Simulation summary

formula, symmetry, functional, remark, mean atomic volume [A^3/atom], observed
molybdenum phosphide, Pnma, optB88-vdW, -, 15, MoP (P-6m2): volume 14.35 Å³/atom (diffraction)
Cu2ZnGeSe4, C2, PBEsol+D3(BJ), -, 21, Cu2ZnGeSe4 (I-42m): volume 21.73 Å³/atom (diffraction)
YLuS3, Cmcm, r2SCAN, -, 22, -
Li6NCl3, P-3m1, PBEsol, -, 14, -
ZrTi4Mn, C2/m, r2SCAN, -, 17, -
Zr5SeO7, R3m, r2SCAN, -, 14, -
β-cobalt, -, PBEsol, -, 10, "volume 11.13 Å³/atom (291 K, diffraction)"
MgS2, Pa-3, HSE06, -, 19, -
BaYbLuNiO5, Imm2, HSE06, "doubtful: the pseudopotential, basis or grid may have caused an error", 13, -
In3Al2P5, C2, r2SCAN, -, 23, -
CoPt5Ni4, P4/mmm, PBEsol, -, 13, -
BaYF5, Immm, PBEsol, -, 21, -
Sc8Fe2InGa5, I4/mmm, r2SCAN, -, 18, -
FePt4, I4/m, SevenNet-l3i5 (machine-learned potential), -, 15, -
ScAsSe, Pnma, PET-OMAD-S (machine-learned potential), -, 19, -
IrPtSn4, P4/mmm, PBEsol, -, 22, -